Computed values

When SrZn4O5 in P63mc, hexagonal is calculated with HSE06, the calculated minimum direct band gap is 2.35 eV. When YAlTeO6 in P-31c, trigonal is calculated with HSE06, the calculated minimum direct band gap is 5.76 eV. When KAgCO3 in Ibca is calculated with HSE06, the calculated minimum direct band gap is 3.81 eV. We ran HSE06 on BaTi(PO4)2 in C2/m and found that its calculated minimum direct band gap is 4.50 eV. When Ba5Y8Zn4O21 in I4/m, tetragonal is calculated with HSE06, the calculated minimum direct band gap is 4.96 eV. Experimentally, Cd0.5Ca0.5O (alloy, Fm-3m) has an optical gap of 2.83 eV. We ran HSE06 on CaCdO2 in Pnma and found that its calculated minimum direct band gap is 2.12 eV and its calculated E_g^SOC is 2.03 eV. We ran LAK on Cs2Te4O9 in I-42d, tetragonal and found that its calculated minimum direct band gap is 3.34 eV. When Cs2Ag2ZrTe4 in C222, orthorhombic is calculated with HSE06, the calculated minimum direct band gap is 2.41 eV, the calculated E_g^SOC is 2.09 eV, the crystallographic density D_x is 5.25 g/cm^3 and the energy above the convex hull of competing phases is -53 meV atom⁻¹. We ran HSE06 on SrTiGeO5 in P21/c and found that its calculated minimum direct band gap is 4.66 eV and its calculated E_g^SOC is 4.55 eV. Experiment gives Sr2GaSbO6 (I4/m) a band gap of 3.52 eV (powder, 295 K, diffuse reflectance). We ran HSE06 on tetragonal double perovskite Sr2GaSbO6 and found that its calculated minimum direct band gap is 3.21 eV and its calculated E_g^SOC is 3.20 eV. We ran HSE06 on ZnInAlTe4 in I-4, tetragonal and found that its calculated minimum direct band gap is 1.91 eV and its calculated E_g^SOC is 1.61 eV. When wurtsalt ZnZrN2 in P3m1 is calculated with SCAN, the calculated minimum direct band gap is 3.09 eV and the calculated E_g^SOC is 2.46 eV. We ran HSE06 on ZnAl2GeN4 in I-42m and found that its calculated minimum direct band gap is 4.20 eV and its calculated E_g^SOC is 4.19 eV. When SrCd2As2 in P-3m1, trigonal is calculated with HSE06, the calculated minimum direct band gap is 0.93 eV. Measurements on ZnS (P63mc) find a band gap of 3.83 eV (8H). We ran HSE06 on 8H-ZnS and found that its calculated minimum direct band gap is 3.45 eV. When ordered ZnSn0.5Ge0.5As2 in I-4, tetragonal is calculated with HSE06, the calculated minimum direct band gap is 0.83 eV, the crystallographic density D_x is 5.35 g/cm^3 and the energy above the convex hull of competing phases is 5 meV atom⁻¹. We ran HSE06 on Ca3SbBO3 in P63/mmc and found that its calculated minimum direct band gap is 3.22 eV. We ran HSE06 on Li7VAs4 in C2/c, monoclinic and found that its calculated minimum direct band gap is 1.82 eV and its calculated E_g^SOC is 1.67 eV. We ran HSE06 on BaGa2Si2O8 in C2/c, monoclinic and found that its calculated minimum direct band gap is 6.02 eV. We ran HSE06 on Ba3Sb2O6 in P-1 and found that its calculated minimum direct band gap is 3.81 eV. We ran HSE06 on AgZnGaTe3 in Cm, monoclinic and found that its calculated minimum direct band gap is 0.91 eV, its calculated E_g^SOC is 0.76 eV, its crystallographic density D_x is 5.72 g/cm^3 and its energy above the convex hull of competing phases is 17 meV atom⁻¹. We ran HSE06 on Mg2B2O5 in P-1 and found that its calculated minimum direct band gap is 7.26 eV. We ran HSE06 on ordered BeGe0.5Si0.5P2 in I-4, tetragonal and found that its calculated minimum direct band gap is 1.91 eV and its calculated E_g^SOC is 1.54 eV. When LaTaON2 (alloy, Imma) is measured, the band gap is 2.0 eV (optical measurement). When LaTaON2 in Fmmm is calculated with r2SCANh, the calculated minimum direct band gap is 1.65 eV, the crystallographic density D_x is 9.25 g/cm^3 and the energy above the convex hull of competing phases is 51 meV atom⁻¹.